Calculated properties

| compound | space group | system | measured | functional | volume per atom [A^3/atom] |
|---|---|---|---|---|---|
| B2 RuAl | Pm-3m | +2.4% uniaxial strain along [110] | unstrained RuAl (Pm-3m): volume 13.39 Å³/atom (diffraction) | PBE | 13.7 |
| SiCO4 | P2 | +3% biaxial strain in the (001) plane | - | SevenNet-0 (machine-learned potential) | 10.4 |
| GeIn2O6Sn | P-6m2 | external pressure of 16 GPa | - | MACE-MPA-0 (machine-learned potential) | 12.5 |
| CPbSnV | Pmm2 | - | - | LDA | 20.6 |
| chalcopyrite BCuS2 | - | - | - | PBEsol | 13.8 |
| ordered W0.75Mo0.25S2 | P-6m2 | -3% equibiaxial strain in (0001) | - | PBE+D3(BJ) | 16.5 |
| bcc Co | - | - | Co (Fm-3m): volume 11.13 Å³/atom (291 K, diffraction) | PBEsol | 10.7 |
| C6GeSi5 | P3m1 | external pressure of 6 GPa | - | GFN1-xTB (tight binding) | 11.1 |